According to EAM (force field), tetragonal Mo₃Co₅ [P4/mmm] (remark: doubtful: it relaxed to a cell whose proportions differ from the given one's by over 8%) has a volume of 13.1 Å³/atom.

At the SevenNet-l3i5 (machine-learned potential) level, hexagonal Al₇Rh [P-6m2] (at 10 GPa) shows a volume of 15.1 Å³/atom.

According to r²SCAN, Al2TaNbO8 [Pnc2] (at 12 GPa) has a volume of 9.6 Å³/atom.

At the r²SCAN level, monoclinic Mo₈W₂Nb [C2/m] (+1.2% biaxial strain in the (001) plane) shows a volume of 16.1 Å³/atom.

At the r²SCAN level, hexagonal PdZr₃Hf₃Sb₂ [P-62m] (+1.5% biaxial strain in the (0001) plane) shows a volume of 21.9 Å³/atom.

According to PBEsol, B1 neptunium monotelluride has a volume of 28.4 Å³/atom.

According to SevenNet-0 (machine-learned potential), cubic PdNb₃ [Pm-3n] has a volume of 17.7 Å³/atom.

At the HSE06 level, tetragonal Ni₆CuW [P4/mmm] shows a volume of 11.2 Å³/atom.

According to PBEsol, Ta2Nb4As3Sb3 [Cm] has a volume of 18.9 Å³/atom.

At the CHGNet 0.3.0 (machine-learned potential) level, tetragonal In₂PAs [P-4m2] shows a volume of 28.0 Å³/atom.

At the r2SCAN+SOC level, tetragonal triuranium silicide [I4/mmm] shows a volume of 19.1 Å³/atom. As measured, U3Si (Pm-3m) has a volume of 20.52 Å³/atom (diffraction).

At the MACE-MPA-0 (machine-learned potential) level, tetragonal Sn₃La₆S₂ [I4/mmm] shows a volume of 34.4 Å³/atom.

At the HSE06 level, La8Bi2Te4SeS [C2/m] shows a volume of 32.6 Å³/atom.

At the PET-OMat-S (machine-learned potential) level, trigonal Al₄CuNi [P3m1] (-2% biaxial strain in the (10-10) plane) shows a volume of 13.9 Å³/atom.

At the HSE06 level, rhombohedral GaMgSbS [R3m] shows a volume of 26.2 Å³/atom.

At the r²SCAN level, tetragonal ZnCuSrAs₂ [I-4m2] shows a volume of 20.5 Å³/atom.

According to HSE06, monoclinic ScYLa₂O₆ [P2₁/c] (-0.8% biaxial strain in the (001) plane) has a volume of 14.1 Å³/atom.

At the PBEsol level, tetragonal Ni₄Sc₈ZnLi₃ [I4/mmm] shows a volume of 17.4 Å³/atom.

At the AM05 level, cubic monocalcium silicate perovskite [Pm-3m] (-1.5% biaxial strain in the (001) plane) shows a volume of 9.0 Å³/atom. Experimentally, unstrained CaSiO3 (P-1) has a volume of 13.36 Å³/atom (diffraction).

At the PET-OMat-S (machine-learned potential) level, monoclinic GaAlAg₂Te₄ [Pc] shows a volume of 31.6 Å³/atom.

At the rev-vdW-DF2 level, monoclinic LuYCl₂Br₄ [C2] shows a volume of 32.5 Å³/atom.

At the PBE0 level, tetragonal AgRb₅O₂Te [P4/mmm] shows a volume of 34.5 Å³/atom.

According to HSE06, rhombohedral Cu₃In₂ [R-3m] has a volume of 17.5 Å³/atom.

According to PBEsol, rhombohedral Ru₅Ta₂ [R-3m] has a volume of 14.6 Å³/atom.